{"formula": "SnCoAu2", "sg": "F-43m", "xc": "PBEsol", "volume [Å³ per atom]": 16.5}
{"formula": "Pd3Si4", "sg": "R-3m", "xc": "r²SCAN", "volume [Å³ per atom]": 15.8}
{"formula": "MnCu3Zn4", "sg": "P4/mmm", "xc": "PBEsol", "volume [Å³ per atom]": 12.4}
{"formula": "Pd11Mn", "sg": "Immm", "case": "biaxially strained by +1.6% in the (001) plane", "xc": "PBEsol", "remark": "not the ground state", "volume [Å³ per atom]": 14.6}
{"formula": "AlSc3", "sg": "Pm-3m", "xc": "PET-OMat-S (machine-learned potential)", "volume [Å³ per atom]": 21.8}
{"formula": "Pt3Si4", "sg": "C2/m", "xc": "PBEsol", "volume [Å³ per atom]": 15.8}
{"formula": "CuAu-ordered CuInS2", "sg": "P-4m2", "case": "+1.6% biaxial strain in the (001) plane", "expt.": "unstrained CuInS2 (I-42d): volume = 21.22 Å³/atom (diffraction)", "xc": "PBEsol", "volume [Å³ per atom]": 21.0}
{"formula": "IrB", "sg": "Cmcm", "case": "+1.5% biaxial strain in the (010) plane", "xc": "HSEsol", "volume [Å³ per atom]": 11.2}
{"formula": "SnCr3", "sg": "Pm-3n", "xc": "PBEsol", "volume [Å³ per atom]": 13.3}
{"formula": "HfK2PoO6", "sg": "Fm-3m", "xc": "SCAN", "volume [Å³ per atom]": 13.7}
{"formula": "MnAuNiAl", "sg": "Pmmm", "xc": "PET-OMat-S (machine-learned potential)", "remark": "not the ground state", "volume [Å³ per atom]": 14.0}
{"formula": "Fe2NiPb", "sg": "P4/mmm", "xc": "MS1", "volume [Å³ per atom]": 14.2}
{"formula": "Sn2HgMgP4", "sg": "I-4", "xc": "PBEsol", "volume [Å³ per atom]": 24.9}
{"formula": "Ni7Pt", "sg": "P-6m2", "case": "uniaxial strain ∥ [11-20]: +0.5%", "xc": "SevenNet-0 (machine-learned potential)", "volume [Å³ per atom]": 11.5}
{"formula": "MgCdS2", "sg": "P4/mmm", "case": "at 12 GPa", "xc": "SCAN", "volume [Å³ per atom]": 17.0}
{"formula": "CrTa2", "sg": "I4/mmm", "xc": "SCAN", "volume [Å³ per atom]": 15.5}